First-principles data

* trigonal LaAlSi2 (lanthanum aluminum silicide) (P-3m1, No. 164): r2SCAN energy of formation -0.56 eV/atom
* HfZr2 (P6/mmm): r2SCAN energy of formation -0.03 eV/atom
* monoclinic Rb2KAlO3 (rubidium potassium aluminum oxide) (C2/m, No. 12): r2SCAN energy of formation -2.13 eV/atom
* NdFeO3 (Pnma): r²SCAN+U energy of formation -2.81 eV/atom; vs experimental value: formation enthalpy -1360 kJ/mol (compiled experimental thermochemistry)
* Sr2SiO4 (P-3m1): r2SCAN energy of formation -3.11 eV/atom; vs experimental value: Sr2SiO4 (phase not stated): formation enthalpy -2304.5 kJ/mol (298 K)
* hexagonal Zr2NiAs2 (zirconium nickel arsenide) (P6_3/mmc, No. 194): r2SCAN energy of formation -1.14 eV/atom
* monoclinic SrCo2O4 (strontium cobalt oxide) (P2_1/m, No. 11): r²SCAN+U energy of formation -1.78 eV/atom
* NaSrP3O9 (P-1): r²SCAN+rVV10 energy of formation -2.67 eV/atom
* monoclinic Cd2Ge2AsP3 (C2, No. 5): r²SCAN+rVV10 energy of formation -0.15 eV/atom
* monoclinic strontium yttrium niobate (P2_1/c, No. 14): r2SCAN energy of formation -3.39 eV/atom
* tetragonal MnFe3 intermetallic (P4/mmm, No. 123): r2SCAN energy of formation 0.08 eV/atom
* rhombohedral As8S3 (R32, No. 155): r2SCAN energy of formation -0.06 eV/atom